| formula | symmetry | functional | maximum magnetic moment on an individual atom [μ_B] | magnetic polarization J [T] | magnetic energy difference ΔE = E_other − E_FM (lowest-energy other order) [meV per magnetic atom] | expt. |
|---|---|---|---|---|---|---|
| α-NaMnO2 | C2/m | DFT-r2SCAN | 3.22 | 0.00 | -73 | ordered moment 2.92 μB (for Mn, neutron powder diffraction) |